Computed values

Q: What does GW (G₀W₀@PBEsol) give for ordered Al0.75In0.25P (Amm2)?
A: The calculated band gap is 2.05 eV.

Q: What does PBEsol give for D023 hafnium trialuminide (-1% uniaxial strain along [001])?
A: The lattice constant a is 3.975 Å, the lattice constant c is 16.89 Å, the density is 6.457 g/cm³, the mean distance to the nearest neighbour is 2.811 Å, the shortest distance from Hf to its first shell of neighbours is 2.812 Å and the longest distance from Hf to its first shell of neighbours is 2.970 Å.
Experiment gives unstrained HfAl3 (I4/mmm) a = 3.988, c = 17.157 Å (diffraction). Experiment gives unstrained HfAl3 (I4/mmm) a density of 6.31 g/cm³ (X-ray).